Computed values

crystal, space group, method, remark, calculated band gap [eV], experiment
Cu1 Se2 Y1, #156, HSE06, -, 2.00, -
N2 Rb1 Ta1, #122, HSE06, -, 3.46, "N2 Rb1 Ta1 (Pbca): band gap = 2.5 eV (powder, diffuse reflectance)"
bismuth selenite, #14, HSE06, -, 4.78, -
F7 Hg2 K1, #65, HSE06, -, 0.00, -
Ba6 Ge2 O1, #14, r²SCAN, -, 0.19, -
silver fluoride, #139, r²SCAN, -, 0.00, AgF (Fm-3m): band gap = 2.8 eV (4.8 K)
Br1 F2 Fr3, #71, HSE06, -, 5.17, -
B1 S3 Tb1, #33, HSE06, 4f levels left out, 3.30, -
Ag1 F6 Mg1 Rh1, #163, HSE06, -, 3.94, -
Bi1 Se6 Tl3 Y2, #12, HSE06, -, 1.15, -
Br1 K3 Mo2 O7, #194, HSE06, -, 4.33, -
Hg2 O2 Rb1, #2, HSE06, -, 2.55, -
Bi1 Na4 S8 Sc3, #166, HSE06, -, 2.61, -
As1 Ba1 H1 Mg1, #156, HSE06, -, 2.46, -
Ag1 Cl4 Sr1, #59, HSE06, -, 0.00, -
Rb4Np3HfS8, R-3m, HSE06, -, 0.00, -
Al4 Ir3 Mn1, #47, r²SCAN, -, 0.00, -
O7 Ra1 Rb2 Ta2, #139, HSE06, -, 3.50, -
Zr3RhS, Cmcm, r²SCAN, -, 0.00, -
Be2 Te3 Zn1, #9, HSE06, -, 2.77, -
Be1 Ca1 P1, #194, r²SCAN, -, 0.00, -
full-Heusler Ru2VGe, -, r²SCAN, -, 0.00, -
Ba1 Sn2, #141, r²SCAN, -, 0.00, -
75R-silicon carbide, #160, HSE06, -, 2.86, "SiC (8-layer polytype, P63mc): band gap = 2.8 eV (optical)"